DFT results

NbV6Mo2(001) surface in C2/m, #12, 8.7 Å thick layer by hybrid DFT (HSE06) -> density of electronic states g(E) within roughly 0.2 eV on either side of the Fermi level 0.943 states/eV per atom
WSeTe in Pmmn, #59, atomically thin sheet, 2 layers thick by hybrid DFT (HSE06) -> electron affinity χ 3.61 eV
Ir3RhAl6 in P3m1, neutral Al vacancy (site 5 of 6), 30-atom cell by hybrid DFT (HSE06) -> density of electronic states g(E) within roughly 0.4 eV on either side of the Fermi level 0.409 states/eV per atom
Cs2RuO2Cl4 in I4/mmm by HISS+SOC -> computed direct band gap 4.027 eV
Pd6AuSb2 in C2/m, #12, neutral V_Au, 36-atom supercell by DFT (r2SCAN) -> density of electronic states g(E) within roughly 0.4 eV on either side of the Fermi level 0.418 states/eV per atom
ScMnSi in P4/nmm, #129 by DFT (r2SCAN) -> average volume per atom 16.1 Å³/atom
Ge6STe5 in Pm, #6, neutral V_Ge (site 3 of 6), vs. pure elements, 24 atoms/cell by DFT-PBEsol (remark: doubtful) -> defect formation energy 0.87 eV
BaPtGa2 in R-3m, (11-20) surface, 6.4 Å film by hybrid DFT (HSE06) -> computed electronic band gap 0.00 eV
BaMo3Se3 in P6_3/m, #176 by DFT (r2SCAN) -> average volume per atom 22.7 Å³/atom
Hf3TiMo4N4 in I4mm, #107 by r²SCAN+D3(BJ)-ATM -> average volume per atom 12.8 Å³/atom
Ag5BiTe6(010) surface in C2/m, #12, 12.4 Å thick layer by hybrid DFT (HSE06) (remark: doubtful: it includes the strain energy of another functional's geometry) -> γ_surf 0.33 J m⁻²
CsRbBr2F12 in R-3m, #166 by DFT (r2SCAN) -> average volume per atom 17.3 Å³/atom
manganese bromide in P6_3mc, #186, neutral V_Mn, 24-atom supercell by r²SCAN-L -> net spin magnetic moment per cell 33 μ_B, largest atomic spin magnetic moment 4.492 μ_B
CaTa2O6 in C2/m by hybrid DFT (HSE06) -> computed direct band gap 5.897 eV
CaY3Ag4 in P4/mmm, #123 by DFT-PBEsol -> density of electronic states g(E) within roughly 0.4 eV on either side of the Fermi level 0.721 states/eV per atom
HfZrCTe in P-3m1, neutral Te-on-Hf antisite, 32-atom cell, from the pure elements by optB88-vdW (remark: doubtful: it includes the strain energy of another functional's geometry) -> defect formation energy 6.15 eV
MnCoO4(110) surface in Imma, #74, 4.0 Å thick layer by HISS -> total magnetic moment per atom 0.50 μB per atom
Fe5O8 in C2/m, (100) surface, 9.5 Å film by LDA+U -> total magnetic moment per atom 1.84 μB per atom
A15 V3Sn in Pm-3n, #223, Mo_V, doped with 4.17% molybdenum by HISS -> density of electronic states g(E) within roughly 0.4 eV on either side of the Fermi level 0.669 states/eV per atom
ZrSnSe4 in Cmc2_1, #36 by r²SCAN+D3(BJ) -> orientationally averaged effective hole mass (harmonic average) 0.474 m_e
InGa2P3(100) surface in C2, #5, 17.7 Å thick layer by r²SCAN+D3(BJ)-ATM+SOC -> computed electronic band gap 1.48 eV
YIrBi in P31m, #157 by vdW-DF3-opt1 -> density of electronic states g(E) within roughly 0.4 eV on either side of the Fermi level 0.513 states/eV per atom
ε-indium monoselenide in P-6m2, #187, Mn_In (site 1 of 2), 1-in-16 replacement by DD-PBE0 -> computed largest eigenvalue gap in the neighborhood of the Fermi level 0.409 eV, computed gap between the highest occupied and lowest unoccupied levels 0.290 eV, net spin magnetic moment per cell 4 μ_B, largest atomic spin magnetic moment 4.218 μ_B [experimental value: undoped InSe (P-6m2): band gap 1.31 eV (4 K, near-band-edge photoluminescence peak)]
Ba2Zr6O13 in C2/m, #12, neutral V_Ba, vs. pure elements, 42 atoms/cell by DFT (r2SCAN) -> defect formation energy 1.31 eV
In4PAs3(010) surface in Pmn2_1, #31, 17.1 Å thick layer by DFT-PBEsol -> ionization potential (IP) 4.88 eV
wurtzite aluminum nitride in P6_3mc, #186, Cr_Al, 1-in-36 replacement by HLE16 -> net spin magnetic moment per cell 3 μ_B, largest atomic spin magnetic moment 3.275 μ_B
SiGe in P-6m2, #187, As_Ge (site 1 of 3), 1-in-24 replacement by hybrid DFT (HSE06) -> computed largest eigenvalue gap in the neighborhood of the Fermi level 0.243 eV, computed gap between the highest occupied and lowest unoccupied levels 0.000 eV [experimental value: Si0.5Ge0.5 (alloy, amorphous): optical gap 1.43 eV (film, hydrogenated a-Si,Ge:H, about 50 at.% Ge, magnetron sputtered, Tauc plot)]
Cd7S5Se2 in I-4m2, #119, neutral V_Cd (site 1 of 4), vs. pure elements, 28 atoms/cell by MACE-MPA-0 (machine-learned potential) -> defect formation energy 3.09 eV
Ti2Si(10-10) surface in P-62m, #189, 11.8 Å thick layer by GAM -> vacuum work function 3.79 eV
Tl2ZrBr6 in C2/m, #12, Zn_Tl, 1-in-8 replacement by DFT (r2SCAN) -> net spin magnetic moment per cell 1 μ_B, largest atomic spin magnetic moment 0.517 μ_B
BeTlBr3 in C2/m, (001) surface, 16.3 Å film by DFT (LDA) -> ionization potential (IP) 6.60 eV
NaHgSe(010) surface in C2/m, #12, 8.0 Å thick layer by DFT-PBEsol -> electron affinity χ 3.32 eV